## In₆P₃AsSb₂ [P3m1, no. 156]
M06-SX results
calculated energy gap: 0.00 eV

## Ag₃ScAs₂O₈ [C2/m, no. 12], +1.6% biaxial strain in the (100) plane
HSE results
longest Sc bond length in the first coordination shell: 2.147 Å
strain perpendicular to the (100) plane: -1.397 %

## BiSrCs [P4/nmm, no. 129]
GGA-PBEsol results
G_VRH: 7.36 GPa
polycrystalline Young's modulus (Hill): 18.93 GPa
elastic tensor component C11: 28.40 GPa
elastic tensor component C12: 4.85 GPa
elastic tensor component C13: 10.54 GPa

## In₄Se₃S₂ [C2/m, no. 12]
PET-OMat-S (machine-learned potential) results
cell volume per atom: 25.7 Å3/atom

## WPt2S4Te2 [C2/m]
PET-OMat-S (machine-learned potential) results
lowest q = 0 optical phonon frequency ν_opt (minus sign if imaginary): 39.35 1/cm

## CH3GeNO [Pnma]
rVV10 results
CBM effective mass: 1.11 m_e

## Sn2ZnN [P63/mmc]
MS0 results
formation energy from the elements: 0.43 eV atom⁻¹

## KBiF6 [R-3]
HSE results
remark: without LO-TO splitting
maximum zone-center phonon frequency (no LO-TO splitting): 577 1/cm

## Ti₂SrEuO₆ [I-42m, no. 121], at 4 GPa
HSE results
largest atomic spin magnetic moment: 6.615 μB

## calcium iridate (CaIrO₃) [P6₃22, no. 182], at 6 GPa
r²SCAN results
N(E) within ~0.2 eV of E_F: 0.517 states/eV per atom

## La2AsN [Imma]
GGA-PBEsol results
formation energy from the elements: -1.19 eV atom⁻¹

## TiNa₂N₂ [P-3m1, no. 164]
LDA results
calculated energy gap: 0.00 eV

## K2ScTlBr6 [R3]
GGA-PBEsol results
cell volume per atom: 35.2 Å3/atom

## NbCrO₃ [R-3, no. 148]
GGA-PBEsol results
D_calc: 6.173 g/cm^3
mean NN distance: 1.977 Å
unit-cell parameter a: 4.979 Å
c-axis length: 14.50 Å
average distance from the Cr site to its 3 nearest neighbors: 1.953 Å

## AgCaF₄ [I4/mcm, no. 140]
GGA-PBEsol results
N(E) within ~0.4 eV of E_F: 0.437 states/eV per atom

## CH₆N₄O₄ [P2₁/c, no. 14], at 4 GPa
rVV10 results
remark: doubtful
reciprocal of the direction-averaged inverse hole effective mass: 2.195 m_e

## C6H6F8O6 [C2/c]
rVV10 results
unit-cell parameter a: 21.35 Å
b-axis lattice constant: 5.032 Å
c-axis length: 10.74 Å
D_calc: 2.038 g/cm^3
mean NN distance: 1.242 Å
cell angle beta (conventional cell): 112.9 deg
measured: a = 21.793, b = 5.254, c = 10.807 Å (single crystal, 293 K, single-crystal diffraction, on the paper's own axes)

## GaZnCo₂Pt₂Hf₂ [P-4m2, no. 115]
optB88-vdW results
net magnetization: 0.26 μB per atom

## HgCd₄Se₂Te₃ [R3m, no. 160]
Stillinger-Weber (force field) results
cell volume per atom: 31.3 Å3/atom

## ZrLaNO₂ [Imma, no. 74]
HSE06@PBE results
calculated energy gap: 3.17 eV
measured: ZrLaNO2 (Pnma): band gap = 2.8 eV

## 2H-molybdenum(IV) telluride [P6₃/mmc, no. 194], +1.5% biaxial strain in the (11-20) plane
r2SCAN+rVV10 results
reciprocal of the direction-averaged inverse hole effective mass: 1.369 m_e
ΔE vs. the undeformed cell: 3.074 meV/atom
mean in-plane normal stress in the tension-positive convention: 1.236 GPa

## Ag2HgGeSOTe2 [P1], +1% biaxial strain in the (001) plane, other dimensions held
HSE results
calculated E_g^dir: 0.288 eV

## A15 AuNb₃, -1.5% biaxial strain in the (111) plane
MACE-MPA-0 (machine-learned potential) results
ΔE vs. the undeformed cell: 5.779 meV/atom
mean in-plane normal stress in the tension-positive convention: -3.533 GPa

## Ti2CoRuGe2 [Pmc21]
r²SCAN results
cell volume per atom: 14.4 Å3/atom